First-principles data

We ran r2SCAN+rVV10 on O substituting for N (5-fold site) in Ca3MnN3 (Cmcm) (1 in 12) and found that its substitution energy is -3.02 eV. We ran PBEsol on a Cu substitutional in hcp Ru (+1.6% equibiaxial strain parallel to (0001), Cu doping level 6.25%) and found that its lattice constant a is 2.732 Å, its lattice constant c is 4.194 Å, its mean distance from the doped site to its 12 nearest neighbours is 2.684 Å and its change in volume per atom is -0.358 %. We ran TPSS on KTlCl4 (I41/a) (remark: doubtful: it includes the strain energy of another functional's geometry) and found that its formation energy is -1.16 eV/atom. When the InNi₂Zr₂(110) surface (Cmmm) (film 11.3 angstroms in thickness) is calculated with PBEsol, the density of states within about 0.2 eV of the Fermi level is 0.838 states/eV per atom. When a neutral Y vacancy (next to 3 Bi and 3 Te) in Y₈SiBi₃Te₄ (R3̄m) (32-site supercell) is calculated with HISS, the density of states within about 0.4 eV of the Fermi level is 0.222 states/eV per atom. When a Ni-for-Sn substitution in SnCu₃ (P6₃/mmc) (1/6 substitution) is calculated with HSEsol, the density of states within about 0.4 eV of the Fermi level is 0.240 states/eV per atom. When the In₃Pt₂Ca₃(101̄0) surface (P6̄2m) (film 12.7 angstroms in thickness) is calculated with v2-sregTM, the work function is 3.05 eV. When a sheet of HfZrS2Se2 (P21/m) (1 layer) is calculated with HISS, the ionization energy is 6.84 eV. We ran SCAN+rVV10 on the (010) surface of MgY2Te4 (C2/m) (6.4 Å film) and found that its electron affinity is 3.70 eV. When Y substituting for Ag in chalcopyrite AgGaS2 (I-42d) (1 in 16) is calculated with LDA (remark: doubtful: the moment doesn't fit the electron count, so bands are partly filled on this k-mesh), the net spin moment of the cell is 0.811 μB and the largest spin moment on one atom is 0.146 μB. When Lu₂C₃N₆ (R32) is calculated with r2SCAN, the bulk modulus is 89 GPa. We ran PBEsol on Hf10Ga6N (P-31m) and found that its lowest optical phonon at the zone centre (negative if imaginary) is 34.90 cm⁻¹. When the FeMgRb₂H₆(112̄0) surface (P3̄m1) (film 9.0 angstroms in thickness) is calculated with HSE06, the distance between the film's outermost nuclei is 8.155 Å and the shortest distance between two atoms is 1.631 Å. When Ga substituting for Zr in monoclinic ZrO2 (P21/c) (1 in 8) is calculated with DD-RSH-CAM (remark: doubtful: the result may owe much to the strain of another method's geometry), the theoretical widest gap near the Fermi level is 3.803 eV and the theoretical gap between filled and empty levels is 2.201 eV. Measurements on undoped ZrO2 (P21/c) find a band gap of 5.5 eV. When a (101)-oriented film of Al₂Rh₃W (~11 Å thick ({301} of the parent tetragonal lattice)) is calculated with r2SCAN, the density of states within about 0.2 eV of the Fermi level is 0.436 states/eV per atom. When the (10-11) surface of Ni2CuAl4 (R-3m) (10.4 Å film) is calculated with LDA (remark: doubtful: it includes the strain energy of another functional's geometry), the surface energy is 2.10 J/m2.